First-principles data

[HSE06+D3] HfS3 in P21/m, +1.5% uniaxial strain along [010]: calculated minimum direct band gap = 2.061 eV, strain energy per atom = 2.089 meV per atom, uniaxial stress σ (positive in tension) = 2.254 GPa [experiment: HfS3 (monoclinic ZrSe3-type, P21/m): smallest direct gap = 2.3 eV (nanostructure, UV-vis-NIR absorption)]
[MS-B86bl] Ag4Sr3BaSb4 in C2/m (remark: doubtful: the gap is so narrow that the bands may be crossed or inverted): calculated minimum direct band gap = 0.255 eV
[HSE06+D3] CuC2N3 in Cmcm: calculated minimum direct band gap = 4.137 eV
[HISS] NaIn3P2Te2 in P-4m2: calculated minimum direct band gap = 1.628 eV